Computed values

In the lab, unstrained InGaO3 (P63/mmc) shows a volume of 11.42 Å³/atom (diffraction). PET-MAD-S 1.6 (machine-learned potential) predicts that InGaO$_{3}$ (R3c) (-0.8% (0001) biaxial strain) has an atomic volume of 11 Å³ per atom.
DFT (PBE) gives K$_{6}$TaNbSe$_{16}$ (C2) (+2% (001) biaxial strain) a longest Nb bond length in the first coordination shell of 2.684 angstrom and a perpendicular strain ε$_{⊥}$ along the (001) normal of -2.374 %.